We ran SevenNet-l3i5 (machine-learned potential) on CsMg2Cd2As3 in Pmmm and found that its K0 is 21 GPa.

When SrNb2O6 (P21/c) is measured, the volume is 13.18 Å³/atom (diffraction). When SrNb2O6 in Pbcn is calculated with MACE-MPA-0 (machine-learned potential), the average volume per atom is 14.1 Å³/atom.

When Cs2Ba2PAs in P4mm is calculated with DFT-PBEsol, the K0 is 15 GPa.

We ran DFT-PBEsol on BaCo2Si in P63/mmc and found that its average nearest-neighbor distance ⟨dNN⟩ is 2.497 angstrom, its unit-cell edge length a is 4.029 angstrom and its mean distance d_avg of the 6 nearest atoms from the Co site is 2.350 angstrom.

We ran DFT-r2SCAN on CaEu2Al6Ge6 in P-31m (remark: doubtful: it includes the strain energy of another functional's geometry) and found that its formation energy from the elements is -0.50 eV/atom.

When Cs2LiYI6 in Fm-3m (+2% uniaxial strain along [110], other dimensions held) is calculated with DFT-r2SCAN (remark: doubtful), the directionally averaged hole effective mass (harmonic mean) is 0.959 m_e.

When Al2PAs in R3m is calculated with DFT-PBEsol (remark: doubtful: it relaxed to a cell whose proportions differ from the given one's by over 8%), the K0 is 79 GPa.

We ran DFT-r2SCAN on Ba5SrLa2Cd8 in I4/mmm and found that its ρ_calc is 5.750 g/cm3, its average nearest-neighbor distance ⟨dNN⟩ is 3.518 angstrom, its unit-cell edge length a is 5.816 angstrom, its c-axis lattice parameter is 33.31 angstrom and its d_avg (Cd site to first-shell neighbours) is 3.733 angstrom.